Within SevenNet-0+D3(BJ) (machine-learned potential), C7H7BrO4 (space group P-1, no. 2) is found to have a mean atomic volume of 11 Å^3/atom. MoAs2 (space group C2/m) (+2.4% biaxial strain in the (001) plane) was studied in PBEsol, where its mean atomic volume equals 17 Å^3/atom. When unstrained MoAs2 (C2) is measured, the volume is 16.77 Å³/atom (diffraction).